Compound	Symmetry	System	experiment	Functional	Remark	Result
tetragonal Pd8Ge	No. 139	-	-	r2SCAN	-	heat of formation -0.2 eV/atom
cubic Y2PtSn	No. 225	-	-	r2SCAN	-	modulus of rigidity (G) 22 GPa; E-modulus 61 GPa
hexagonal Hf2Al3C4(0001) surface	No. 194	-	-	the study of adsorption in HSE06 (starting from r2SCAN's structures)	-	energy of oxygen adsorption with the Heyd–Scuseria–Ernzerhof (HSE06) functional -1.344 eV
orthorhombic SrSmAl3O7	No. 35	-	-	r2SCAN	-	V/N 13 Å3/atom
rhombohedral ZnBeS2	No. 160	P dopant on a S site (PS)	-	r2SCAN, against HSE06's band edges	-	acceptor CTL w.r.t. VBM 1.27 eV; distance of the deepest charge transition level from the closer band edge 1.27 eV
tetragonal Mg4Te3S(110) surface	No. 121	-	-	r2SCAN+rVV10	from the mean of two faces 0.5 eV apart	EA (semi-local DFT) 3.34 eV; VBM depth below vacuum (semi-local functional) 6.14 eV
Mg2HgCdTe4	I-42m	-	-	an optimally tuned hybrid with spin-orbit coupling	-	calculated band gap 2.1 eV
rhombohedral Ni4Ga3Si	No. 146	-	-	r2SCAN	-	incompressibility 174 GPa
cubic V6GeAs	No. 200	-	-	r2SCAN	-	V/N 13 Å3/atom
orthorhombic LaCu(010) surface	No. 63	-	-	r2SCAN	-	surface energy 0.7 J/m2
antifluorite Mg2Ge	Fm-3m	-	formation enthalpy -103 kJ/mol, or -0.355 eV/atom (least negative of the published measurements)	r2SCAN+rVV10	-	heat of formation -0.3 eV/atom
ZrGe2O6	Pbcn	-	-	LDA	-	modulus of rigidity (G) 123 GPa; E-modulus 315 GPa
tetragonal Nb5S2	No. 139	-	-	r2SCAN	-	modulus of rigidity (G) 33 GPa; E-modulus 87 GPa
tetragonal La2Au5Sn3(001) surface	No. 115	slab: large	-	r2SCAN	-	O adsorption energy (r2SCAN) -0.46 eV; DFT-r2SCAN OOH adsorption energy 3.32 eV; ΔE(O*) − ΔE(OOH*) computed with r2SCAN -3.78 eV
orthorhombic CuMnZrS4	No. 74	-	-	r2SCAN	-	net magnetization 0.6 μ_B/atom
monoclinic AuGa3(NO2)4(NO3)16	No. 5	-	-	r2SCAN+rVV10	-	modulus of rigidity (G) 8 GPa; E-modulus 20 GPa